| crystal | symmetry | method | volume [A^3/atom] | measured |
|---|---|---|---|---|
| ordered Mg<sub>0.25</sub>Cd<sub>0.75</sub>HfBi | Amm2, No. 38 | PET-OMat-S (machine-learned potential) | 25.3 | - |
| L12 AuCu3 | Pm-3m | HISS | 13.4 | volume = 13.08 Å³/atom (diffraction) |
| Sn2SSe3 | R-3m | HSE06+D3 | 26.4 | - |
| ordered VNi<sub>4</sub>Al<sub>0.5</sub>Ga<sub>0.5</sub> | P-1, No. 2 | BEEF-vdW | 11.7 | - |
| Ca<sub>2</sub>LaN<sub>2</sub> | R-3m, No. 166 | r²SCAN+SOC | 22.3 | - |
| ThPbI<sub>5</sub>Br | Cc, No. 9 | r²SCAN | 45.0 | - |
| ZrPtZnIn | F-43m | GGA-PBEsol | 17.5 | - |
| BaTeS | P2<sub>1</sub>/m, No. 11 | rev-vdW-DF2 | 32.7 | - |